Calculated properties

We ran LDA on Pt2NiSi6 in P-3m1 and found that its density of states within about 0.2 eV of the Fermi level is 0.292 states/eV per atom.
We ran r2SCAN on PdFe4Hf in F-43m and found that its net magnetic moment is 1.58 μB per atom.
We ran PBEsol on ZnSiN2 in I-42d and found that its volume is 10.2 Å³ per atom.
We ran HSE06 on 15R-SiC in R3m (+1.6% uniaxial strain along [11-20]) and found that its calculated band gap is 2.68 eV. In experiments on unstrained SiC (15R, R3m), the band gap is 3.02 eV.
We ran AM05 on Mg2Cd2STe3 in P3m1 (remark: doubtful: it includes the strain energy of another functional's geometry) and found that its formation energy is -0.66 eV per atom.
We ran OFR2 on In2AlGaSbAs3 in Pmm2 and found that its mean electron effective mass is 0.04 electron masses.
When BeRbBr2Cl in Cmc2_1 is calculated with PET-OMat-S (machine-learned potential) (remark: doubtful: it relaxed to a cell whose proportions differ from the given one's by over 8%), the highest zone-centre vibration of the computed cell is 549.0 cm⁻¹ and the energy of mixing from RbBeCl3 and RbBeBr3 in the Cmc21 structure is -2.945 meV/atom.
We ran HSE06 on Sr2IrPtIn4 in Amm2 and found that its lowest optical phonon at the zone centre (negative if imaginary) is 69.69 cm⁻¹.
We ran PET-OMat-S (machine-learned potential) on Al3NPAs in Imm2 (-3% biaxial strain in the (001) plane, other dimensions held) and found that its energy relative to the unstrained cell is 24.11 meV/atom and its mean in-plane stress, positive in tension is -7.698 GPa.
When Mg2CaN2 in P-3m1 is calculated with r2SCAN, the mean lattice thermal conductivity at 300 K is 16.96 W/(m K), the lattice thermal conductivity across the c axis at 300 K is 18.34 W/(m K), the lattice thermal conductivity along the c axis at 300 K is 14.22 W/(m K) and the mean lattice thermal conductivity at 300 K with a single isotope of each element is 17.49 W/(m K).
When CdSiP2 in I-42d (+1.5% uniaxial strain along [100]) is calculated with BLYP, the energy relative to the unstrained cell is 0.669 meV/atom and the uniaxial stress, positive in tension is 1.123 GPa.
We ran SG4 on Y2CaSbN in P4/mmm and found that its density of states within about 0.2 eV of the Fermi level is 0.612 states/eV per atom.
We ran PET-MAD-S 1.6 (machine-learned potential) on ScCsGeBr3Cl3 in P1 (remark: without LO-TO splitting) and found that its highest zone-center phonon frequency is 297 cm⁻¹.
When FeCo2Ga in Fm-3m (+2.4% biaxial strain in the (001) plane) is calculated with mBEEF, the density of states within about 0.2 eV of the Fermi level is 0.430 states/eV per atom, the mean Fermi velocity is 4.337 10⁵ m/s, the spin polarisation near the Fermi level is -7.38 %, the largest spin moment on one atom is 2.881 μB, the energy relative to the unstrained cell is 11.47 meV/atom and the mean in-plane stress, positive in tension is 5.977 GPa.
We ran r²SCAN+D3(BJ) on Ta6Te3S in Amm2 and found that its density is 11.66 g/cm³, its mean distance to the nearest neighbour is 2.743 Å, its lattice constant a is 4.822 Å, its lattice constant b is 4.826 Å, its lattice constant c is 18.36 Å and its mean distance from Te to its 5 nearest neighbours is 2.914 Å.
We ran r2SCAN on Ag2B2TeS2Se in C2 (+3.6% biaxial strain in the (001) plane, other dimensions held) and found that its static dielectric constant is 12.7.
We ran M08-SO on WO2Cl2 in Pmc2_1 (-3% biaxial strain in the (100) plane, other dimensions held) and found that its calculated band gap is 5.27 eV. When unstrained WO2Cl2 (Cc) is measured, the band gap is 2.8 eV (UV-vis diffuse reflectance).
When Zn4CdMgTe6 in Pmm2 is calculated with r2SCAN, the lowest optical phonon at the zone centre (negative if imaginary) is 30.18 cm⁻¹, the mean lattice thermal conductivity at 300 K is 7.128 W/(m K) and the mean lattice thermal conductivity at 300 K with a single isotope of each element is 7.339 W/(m K).
When Ga4InAs2Sb3 in R3m (-0.75% uniaxial strain along [0001]) is calculated with r2SCAN, the density of states within about 0.2 eV of the Fermi level is 0.026 states/eV per atom, the energy relative to the unstrained cell is 0.522 meV/atom and the uniaxial stress, positive in tension is -0.807 GPa.
We ran HSE06 on CuAuCs4As2 in C2/m and found that its calculated smallest direct gap is 1.691 eV.
When YAu5 in P6/mmm is calculated with r2SCAN, the density is 14.64 g/cm³, the mean distance to the nearest neighbour is 2.834 Å, the lattice constant a is 5.444 Å, the lattice constant c is 4.746 Å and the mean distance from the Au site to its first shell of neighbours is 2.805 Å.
When TiSrO3 in P2_1/m (-1.5% uniaxial strain along [001]) is calculated with HSE06+BSE, the binding energy of the lowest direct exciton is 1.816 eV, the energy of the lowest bright exciton is 4.375 eV and the refractive index at 589 nm with excitons is 1.952. When unstrained TiSrO3 (cubic perovskite, Pm-3m) is measured, the refractive index is 2.38 (at 633 nm, 298 K).
We ran r2SCAN on YNaO2 in P6_3/mmc (-1% uniaxial strain along [11-20]) and found that its lattice constant a is 3.390 Å, its lattice constant c is 11.27 Å, its density is 4.289 g/cm³, its mean distance to the nearest neighbour is 2.341 Å, its shortest distance from O to its first shell of neighbours is 2.277 Å and its longest distance from O to its first shell of neighbours is 2.572 Å.
We ran PBEsol on TiZrGe2Sb2 in P4mm and found that its volume is 19.4 Å³ per atom.